With r²SCAN, we obtain for Ti2MoMn (space group Fm-3m) a shear modulus of 64 GPa and a Young's modulus of 166 GPa.
Calculations on RaNdAgTe3 (space group Cmcm, No. 63) with r2SCAN+rVV10 yield a shear modulus of 19.1 GPa and a Young's modulus of 49.2 GPa.
Experiment gives FeSiO3 (Pbca) a shear modulus of 52 GPa (ferrosilite, 298 K, Voigt-Reuss-Hill average). With r2SCAN+U, we obtain for FeSiO3 (space group Pbca, No. 61) a shear modulus of 54 GPa and a Young's modulus of 136 GPa.
In experiments on BaZrO3 (Pm-3m), the shear modulus is 103 GPa and the Young's modulus is 240.5 GPa (polycrystal, 96% dense, 298 K). Calculations on cubic BaZrO3 (space group Pm-3m, No. 221) with r²SCAN yield a shear modulus of 101 GPa and a Young's modulus of 250 GPa.